ZnV5 (#65) / OFR2 / DOS near EF (about ±0.4 eV): 1.112 states/eV per atom
CoGa2Al6 (P-62m) / SCAN / average volume per atom: 15 Å^3/atom
Cs2CaCl4 (I4/mmm) / hybrid DFT (HSE06) / formation enthalpy: -2.4 eV per atom
ordered Ba0.5Sr0.5Te (#160) / PET-MAD-S 1.6 (machine-learned potential) / ΘD (elastic): 181.5 K
MgAgAs-type PtTiGe, uniaxial [110] strain of +0.75% / DFT (PBEsol) / static relative permittivity: 24
Ti3Cu2 (I4/mmm) / DFT (PBEsol) / wavenumber of the lowest-lying optical phonon at the Brillouin zone centre (negative if imaginary): 153.5 cm⁻¹
CuYSe2 (#166) / rev-vdW-DF2 / formation enthalpy: -1.1 eV per atom
InCo (#221) / DFT (r2SCAN) / DOS near EF (about ±0.2 eV): 0.607 states/eV per atom / mean Fermi velocity ⟨vF⟩: 5.291 10⁵ m/s / spin polarization near EF: -30.01 % / largest local magnetic moment (spin contribution): 0.922 μB
hexagonal gallium(III) phosphide, at p = 0.5 GPa / RS-DDH / computed energy gap: 2.1 eV [experiment: GaP (P63mc): band gap = 2.19 eV (nanostructure, film, 10 K, photoluminescence excitation)]
InCu3Y2 (#8) / hybrid DFT (HSE06) / computed energy gap: 0.0 eV
tungsten diphosphide (#36), [010], [100] shear strain component = +2.25% / AM05 / DOS near EF (about ±0.2 eV): 0.179 states/eV per atom
LiInS (Cmcm) / DFT (PBEsol) (remark: without LO-TO splitting) / highest phonon wavenumber at q = 0 (without LO–TO splitting): 297 cm⁻¹
Cu2In2AuSb (#166) / PET-OMAD-S (machine-learned potential) / average volume per atom: 20 Å^3/atom
Bi2Pb3Se6 (#166) / r2SCAN+rVV10 / formation enthalpy: -0.6 eV per atom
PdRaBaO3 (#15) / hybrid DFT (HSE06) (remark: doubtful: the cell and its end members may not have kept one structure) / excess enthalpy over a mechanical mixture of Immm Ra2PdO3 and Immm Ba2PdO3: 5.326 meV per atom
Al2CuCo (#123) / DFT (PBEsol) / electrical resistivity at 300 K: 13 μΩ·cm
Hf3S2Se3Te (Cm) / r2SCAN+D3(BJ) / CBM effective mass: 0.91 m_e
ScAgSe2 (#122) / MS-PBEl / computed lowest direct band-gap energy E_dir: 2.155 eV
ilmenite-type LN (#148), [1-100], [11-20] shear strain component = +1.5% / HISS / computed energy gap: 6.4 eV [experiment: unstrained LiNbO3 (R3c): optical gap = 3.8 eV (optical absorption)]
ZnBaBO3F (#174), +2% (11-20) biaxial strain / DFT (PBEsol) / energy relative to the unstrained structure: 4.373 meV per atom / average in-plane stress (tensile positive): 2.526 GPa
MoFr2OBr5 (#107) / HLE17 (remark: doubtful) / CBM effective mass: 3.08 m_e
MgTaCo2 (P4/mmm), +1.6% biaxial strain in the (001) plane / hybrid DFT (HSE06) (remark: doubtful) / energy relative to the unstrained structure: 5.795 meV per atom / average in-plane stress (tensile positive): 3.793 GPa
Ga2In4P3As3 (#156), at p = 4 GPa / DFT (LDA) / average volume per atom: 23 Å^3/atom
PdSrO3 (#12) / DFT (PBEsol) / formation enthalpy: -1.5 eV per atom